First-principles data

With PW91, we obtain for ordered ZnSe0.5Te0.5 [P3m1] (at p = 6 GPa) (remark: without LO-TO splitting) a highest phonon wavenumber at q = 0 (without LO–TO splitting) of 246 cm^-1.
Calculations on ordered Hf0.2Zr0.8O2 [I4/m] (under biaxial strain of +1.5% in the (100) plane, other dimensions fixed) with PBE (remark: without LO-TO splitting) yield a highest phonon wavenumber at q = 0 (without LO–TO splitting) of 618 cm^-1.
Calculations on Na3InF6 [Fm-3m] (at 10 GPa) with LDA (remark: without LO-TO splitting) yield a highest phonon wavenumber at q = 0 (without LO–TO splitting) of 685 cm^-1.
Calculations on fluorite-type NiSi2 (under biaxial strain of +3% in the (001) plane, other dimensions fixed) with LDA (remark: without LO-TO splitting) yield a highest phonon wavenumber at q = 0 (without LO–TO splitting) of 319 cm^-1.
With PET-MAD-S 1.6+D3(BJ) (machine-learned potential), we obtain for PbSi2C3 [Imm2] (remark: without LO-TO splitting) a highest phonon wavenumber at q = 0 (without LO–TO splitting) of 864 cm^-1.
Calculations on AgAlO2 [P63/mmc] (biaxial ε_∥ = +1.5%, (0001) plane) with PBEsol (remark: without LO-TO splitting) yield a highest phonon wavenumber at q = 0 (without LO–TO splitting) of 763 cm^-1. Experiment gives unstrained AgAlO2 (3-layer polytype, R-3m) a highest zone-centre phonon of 711 cm⁻¹ (powder, Raman).
Calculations on Co5Cu3 [P-6m2] with PET-OMat-S (machine-learned potential) (remark: without LO-TO splitting) yield a highest phonon wavenumber at q = 0 (without LO–TO splitting) of 266 cm^-1.
With PET-OMAD-S (machine-learned potential), we obtain for GaAlAsSb [P3m1] (+1% biaxial strain in the (0001) plane) (remark: without LO-TO splitting) a highest phonon wavenumber at q = 0 (without LO–TO splitting) of 311 cm^-1.